Simulation summary

Formula	Space group	Method	Remark	Formation energy from the elements [eV atom⁻¹]	measured
Rh$_3$ReAs$_4$	Pm	hybrid DFT (HSE06)	-	-0.5	-
Na$_3$P	Pm$\bar{3}$m	revTPSS	-	-0.2	Na3P (Na3As type, P63/mmc): formation enthalpy = -32 kcal/mol
Pb2HfNbO6	I4mm	DFT (LDA)	doubtful: it includes the strain energy of another functional's geometry	-2.6	-
As$_4$Se$_3$	R$\bar{3}$m	rev-vdW-DF2	-	-0.1	-
Ti$_3$Nb$_3$Ir$_2$	Pmm2	r2SCAN+D3(BJ)-ATM+SOC	-	-0.6	-
ZrTa$_6$C$_7$	C2/m	DFT (LDA)	doubtful: it includes the strain energy of another functional's geometry	-0.7	-
Ba$_4$Pd	Fdd2	DFT (r2SCAN)	-	-0.3	-
Lu$_3$O$_8$	P$\bar{6}$2m	SevenNet-0 (machine-learned potential)	-	-1.8	-
PtF2	Pa-3	DFT (r2SCAN)	-	-0.8	-
AgGe$_2$Te$_3$	C2/c	DFT (r2SCAN)	-	0.0	-
Sc$_2$Ir$_4$SnGe	P4/nmm	DFT (PBEsol)	-	-0.7	-
CdSiO$_3$	Pnma	MACE-MPA-0 (machine-learned potential)	-	-2.0	CdSiO3 (phase not stated): formation enthalpy = -271.06 kcal/mol (298 K)
NbRh	Pmma	DFT (PBEsol)	-	-0.4	-
CsCl-type CaCd	-	DFT (LDA)	-	-0.4	-
FeCoPt$_4$	P2$_1$/m	DFT (r2SCAN)	-	-0.2	-
Hf2Ti2NbN5	R-3m	DFT (r2SCAN)	-	-1.7	-
SrRhF$_6$	R$\bar{3}$m	DFT (r2SCAN)	doubtful: it includes the strain energy of another functional's geometry	-2.7	-
AgAuIn$_2$Te$_8$	P$\bar{1}$	DFT (r2SCAN)	doubtful: it includes the strain energy of another functional's geometry	-0.1	-
In$_4$Al$_3$P$_6$Sb	R3m	PET-OMAD-S (machine-learned potential)	-	-0.3	-
Ir$_2$Pt$_7$	P$\bar{3}$1m	hybrid DFT (HSE06)	-	0.1	-
Sb$_5$BP$_6$	C2/m	DFT (r2SCAN)	-	0.2	-
Fr$_8$ZrSnTe$_8$	Amm2	DFT (PBEsol)	-	-0.9	-
ZrSn3SSe7	Cm	r2SCAN+rVV10	-	-0.7	-
SrPd$_3$Li$_2$	P6/mmm	DFT (r2SCAN)	-	-0.5	-
La$_4$Ag$_5$Au	Amm2	PBEsol+D3(BJ)	doubtful: it includes the strain energy of another functional's geometry	-0.2	-
PtCu3	Pmm2	OFR2	-	-0.1	PtCu3 (Pm-3m): formation enthalpy = -43.2 kJ/mol
Cd$_2$HgZnS$_4$	Cm	DFT (PBEsol)	-	-0.5	-
BAl$_3$As$_2$P$_2$	Pm	DFT (PBEsol)	-	-0.3	-
CsRbAgBi	Ama2	DFT (PBEsol)	-	-0.3	-
Cd$_4$SSe$_2$Te	R3m	PET-MAD-S 1.6 (machine-learned potential)	-	-0.7	-
LaAuGa$_2$Al$_4$	P4/mmm	MACE-MPA-0 (machine-learned potential)	-	-0.5	-
TiMo3S4Se4	P3m1	HSE06+D3(BJ)	doubtful: it includes the strain energy of another functional's geometry	-1.0	-